Computed values

We ran hybrid DFT (HSE06) on Mn in R-3m (-2% biaxial strain in the (0001) plane) (remark: without LO-TO splitting) and found that its highest optical phonon frequency at Γ is 284 cm-1.
When hexagonal As1 Sc2 Te1 in P6_3/mmc, #194 is calculated with hybrid DFT (HSE06) (remark: without LO-TO splitting), the highest optical phonon frequency at Γ is 273 cm-1.
We ran DFT (LDA) on ZrGe2O6 in P-31m (remark: without LO-TO splitting) and found that its highest optical phonon frequency at Γ is 771 cm-1.
When B2 CoGa in Pm-3m, #221 is calculated with DFT (r2SCAN) (remark: without LO-TO splitting), the highest optical phonon frequency at Γ is 245 cm-1.
We ran DFT (r2SCAN) on Ba2CuO3 in Immm (-1% uniaxial strain along [001]) (remark: without LO-TO splitting) and found that its highest optical phonon frequency at Γ is 482 cm-1.
We ran PET-OMAD-S (machine-learned potential) on monoclinic Hf1 Pt1 S8 Sn2 in C2/m, #12 ((100) biaxial strain, ε = -1.5%) (remark: without LO-TO splitting) and found that its highest optical phonon frequency at Γ is 329 cm-1.
We ran DFT-PBEsol on tetragonal Pt2 Sc1 Zn1 in I4/mmm, #139 (remark: without LO-TO splitting) and found that its highest optical phonon frequency at Γ is 272 cm-1.
We ran GFN1-xTB (tight binding) on SnGe in C2/m (remark: without LO-TO splitting) and found that its highest optical phonon frequency at Γ is 262 cm-1.
When cubic iron monosilicide (FeSi) in Pm-3m, #221 (+2% equibiaxial strain in (110), other strain components zero) is calculated with HSE12s (remark: without LO-TO splitting), the highest optical phonon frequency at Γ is 321 cm-1. Measurements on unstrained FeSi (cubic, P213) find a highest zone-centre phonon of 466 cm⁻¹ (single crystal, 20 K, infrared reflectivity with Kramers-Kronig analysis).
When La3In2Ga in P-3m1 (+1.5% uniaxial strain along [11-20], other dimensions held) is calculated with DFT-PBEsol (remark: without LO-TO splitting), the highest optical phonon frequency at Γ is 144 cm-1.
We ran PET-OMAD-S (machine-learned potential) on tetragonal Au1 Cu2 Li1 in P4/mmm, #123 (remark: without LO-TO splitting) and found that its highest optical phonon frequency at Γ is 418 cm-1.
When tetragonal Cs1 P1 Sr1 in P4/nmm, #129 is calculated with DFT (r2SCAN) (remark: without LO-TO splitting), the highest optical phonon frequency at Γ is 199 cm-1.
When tetragonal Al1 Cu1 Ni2 in P4/mmm, #123 is calculated with hybrid DFT (HSE06) (remark: without LO-TO splitting), the highest optical phonon frequency at Γ is 311 cm-1.
When CsRb2Ir3S6 in Cm is calculated with DFT (r2SCAN) (remark: without LO-TO splitting), the highest optical phonon frequency at Γ is 364 cm-1.
When rhombohedral ordered Ge3.5Si1.5C2 in R3m, #160 is calculated with DFT (r2SCAN) (remark: without LO-TO splitting), the highest optical phonon frequency at Γ is 874 cm-1.
We ran DFT (r2SCAN) on orthorhombic Au2 Cd1 Se2 Si1 Te2 in Fmm2, #42 (remark: without LO-TO splitting) and found that its highest optical phonon frequency at Γ is 354 cm-1.